## trigonal SnSi2Ge3 (P3m1), +0.5% uniaxial strain along [0001]
SevenNet-l3i5 (machine-learned potential) results
lowest optical phonon frequency at Γ (imaginary shown as negative): 53.06 1/cm

## tetragonal Zn3Pb5O8 (P4mm)
PBE+D3(BJ) results
electron effective mass: 0.39 m_e

## trigonal AlYO3 (P3m1)
DFT-PBEsol results
elastic-constant Debye temperature T_D: 401.0 K

## α-cristobalite SiO2 (P41212), +2% biaxial strain in the (100) plane
DFT-PBEsol results
average high-frequency dielectric constant: 2.202
lowest optical phonon frequency at Γ (imaginary shown as negative): 19.69 1/cm
measured: unstrained SiO2 (P41212): electronic permittivity 2.2 (along c)

## rhombohedral K2SrC2O6 (R-3m)
DFT-PBEsol results
incompressibility: 47 GPa

## tetragonal ordered Ba0.5Sr0.5TaO3 (P4/mmm)
DFT-r2SCAN results
remark: doubtful
density of electronic states g(E) within roughly 0.2 eV on either side of the Fermi level: 0.240 states/eV per atom

## zincblende GaAs
PBE+D3(BJ) results
average volume per atom: 23.1 Å^3/atom
measured: volume 22.59 Å³/atom (diffraction)

## zincblende Si0.5Ge0.5 (F-43m)
PW91 results
remark: doubtful: it includes the strain energy of another functional's geometry
E_f: 0.03 eV atom⁻¹

## Bi4PO4I (C2/m), -2% biaxial strain in the (010) plane
DFT-PBEsol results
E_strain: 5.549 meV per atom
average of the two in-plane principal stresses (tension taken as positive): -2.282 GPa

## monoclinic Na2H3CO4F (P21/m), +2% biaxial strain in the (010) plane
SevenNet-0 (machine-learned potential) results
average volume per atom: 10.7 Å^3/atom

## tetragonal HfMoSe5 (I4mm), at 3 GPa
PET-OMat-S (machine-learned potential) results
average volume per atom: 37.0 Å^3/atom

## orthorhombic Ag2S (Cmcm), -0.5% biaxial strain in the (001) plane
MACE-MPA-0 (machine-learned potential) results
remark: doubtful: it relaxed to a cell whose proportions differ from the given one's by over 8%
lowest optical phonon frequency at Γ (imaginary shown as negative): 42.80 1/cm

## trigonal Mo3ReS5Se3 (P3m1), +0.8% biaxial strain in the (0001) plane
DFT (LDA) results
magnetic moment per atom: 0.00 Bohr magnetons per atom

## monoclinic WMo2Pt6 (C2/m), -0.8% uniaxial strain along [001]
DFT-PBEsol results
density of electronic states g(E) within roughly 0.2 eV on either side of the Fermi level: 0.548 states/eV per atom
E_strain: 1.545 meV per atom
axial stress under uniaxial loading (tensile positive): -4.027 GPa

## hexagonal ordered W0.5Mo0.5S2 (P-6m2), +2% biaxial strain in the (0001) plane
PBE+D3(BJ) results
ε_zz (z normal to the (0001) plane): -0.646 %

## half-Heusler CoMnSb
DFT-r2SCAN results
remark: doubtful
magnetic moment per atom: 1.04 Bohr magnetons per atom
measured: saturation moment per atom 1.4 μB (C1b)

## cubic WO3
DFT-PBEsol results
average volume per atom: 13.7 Å^3/atom
measured: WO3 (P21/c): volume 13.22 Å³/atom (diffraction)

## cubic SrTiO3 (Pm-3m), +3% biaxial strain in the (001) plane
GW (G₀W₀@PBE) results
calculated minimum vertical band gap: 3.487 eV
measured: unstrained SrTiO3 (perovskite, Pm-3m): smallest direct gap 3.75 eV (ellipsometry)

## TiVS4, 2D sheet, on the lattice of HfVS4
DFT-PBEsol results
density of electronic states g(E) within roughly 0.2 eV on either side of the Fermi level: 0.555 states/eV per atom
spin polarisation near the Fermi level: 92.21 %
largest atomic spin magnetic moment: 0.971 μB

## monoclinic ScInGa2Al2N6 (Cm), +0.5% biaxial strain in the (100) plane
MACE-MPA-0 (machine-learned potential) results
E_strain: 0.502 meV per atom
average of the two in-plane principal stresses (tension taken as positive): 1.285 GPa

## Mo4S7Se (Pm), -1.5% biaxial strain in the (001) plane
DFT (LDA) results
calculated minimum vertical band gap: 1.211 eV

## Sb (Pm-3m)
PBE+D3(BJ) results
remark: doubtful
density of electronic states g(E) within roughly 0.2 eV on either side of the Fermi level: 0.493 states/eV per atom
E − E(R-3m): 47.48 meV per atom

## orthorhombic Cd3Se2Te (Cmc21), -3.6% uniaxial strain along [100], other dimensions held
DFT-r2SCAN results
lowest optical phonon frequency at Γ (imaginary shown as negative): 27.53 1/cm

## cubic HfPtSn (F-43m)
GW (G₀W₀@PBEsol) results
calculated minimum vertical band gap: 2.466 eV

## tetragonal PtNi (P4/nmm)
DFT-PBEsol results
magnetic moment per atom: 0.46 Bohr magnetons per atom
measured: PtNi (disordered, Fm-3m): saturation moment per atom 0.25 μB (disordered, vibrating sample magnetometer)

## cubic Sr2OsGeO6 (Fm-3m)
revPBE results
density of electronic states g(E) within roughly 0.2 eV on either side of the Fermi level: 0.391 states/eV per atom
spin polarisation near the Fermi level: -78.89 %
largest atomic spin magnetic moment: 1.446 μB

## PX-phase PbTiO3
DFT (LDA) results
average volume per atom: 13.9 Å^3/atom
measured: volume 14.65 Å³/atom (293 K, diffraction)

## alpha-MnTe (P63/mmc)
DFT-PBE results
average volume per atom: 23.6 Å^3/atom
measured: volume 25.25 Å³/atom (diffraction)

## triclinic SnSeS (P1), +0.5% biaxial strain in the (001) plane
PBE+D3(BJ) results
electron effective mass: 0.31 m_e

## AlTaO4 (P-4m2), at 2.5 GPa
SevenNet-l3i5 (machine-learned potential) results
average volume per atom: 9.9 Å^3/atom
measured: AlTaO4 (C2/m) at ambient pressure: volume 11.73 Å³/atom (diffraction)

## Sr2AlSbO6 (Fm-3m), +0.75% uniaxial strain along [110]
DFT-PBE results
lowest optical phonon frequency at Γ (imaginary shown as negative): -95.59 1/cm
average high-frequency dielectric constant: 4.010
static refractive index n(0) averaged over directions: 2.002

## orthorhombic CaF2 (Pnnm)
r2SCAN+D4 results
lowest optical phonon frequency at Γ (imaginary shown as negative): 36.96 1/cm
average high-frequency dielectric constant: 2.028
static refractive index n(0) averaged over directions: 1.424
measured: CaF2 (fluorite): refractive index 1.434 (single crystal, average index); CaF2 (fluorite, Fm-3m): electronic permittivity 2.05 (300 K, FT-IR reflectivity and transmittance with Lorentz fit)